## ordered ZnTe0.5S0.5 [P-4m2]
r2SCAN+rVV10, averaged at 300 K results
mean hole mass: 0.45 mₑ

## TiMgF6 [R-3]
r2SCAN+U+rVV10, without spin-orbit coupling, averaged at 300 K, over all directions results
mean hole mass: 12.75 mₑ

## scheelite HfGeO4
r2SCAN+rVV10, averaged at 300 K results
mean hole mass: 3.32 mₑ

## triclinic Rb-feldspar (AlRbSi3O8)
r2SCAN, averaged at 300 K, over all directions results
mean hole mass: 8.03 mₑ

## CdCaF4 [I4_1/amd]
r2SCAN+rVV10, averaged at 300 K results
mean hole mass: 3.63 mₑ

## RbAlP [C2/m]
r2SCAN, averaged at 300 K, over all directions results
mean hole mass: 0.57 mₑ

## Be2MgP2 [P-3m1]
r2SCAN+rVV10, without spin-orbit coupling, averaged at 300 K, over all directions results
mean hole mass: 0.64 mₑ

## Mg2CaAs2 [P-3m1]
r2SCAN, averaged at 300 K, over all directions results
mean hole mass: 0.44 mₑ

## GeAs2S6 [R3]
r2SCAN+rVV10, without spin-orbit coupling, averaged at 300 K, over all directions results
mean hole mass: 1.93 mₑ

## GaTlTe2 [I4/mcm]
r2SCAN, averaged at 300 K, over all directions results
mean hole mass: 0.59 mₑ
experiment: hole mass 0.73 m_e (Hall effect analysis)

## Cs2PtI4 [P4/mmm]
r2SCAN+rVV10, averaged at 300 K results
mean hole mass: 4.57 mₑ

## Sr3SiO [Pnma]
r2SCAN+rVV10, averaged at 300 K results
mean hole mass: 0.26 mₑ

## HgCsI3 [Pmma]
r2SCAN+rVV10, averaged at 300 K results
mean hole mass: 3.27 mₑ

## YAlO3 [Pnma]
r2SCAN, averaged at 300 K, over all directions results
mean hole mass: 2.29 mₑ

## Sc2SrSe4 [Fd-3m]
r2SCAN, without spin-orbit coupling, averaged at 300 K, over all directions results
mean hole mass: 2.55 mₑ

## SnTiO4 [Cmmm]
r2SCAN+rVV10, averaged at 300 K results
mean hole mass: 1.70 mₑ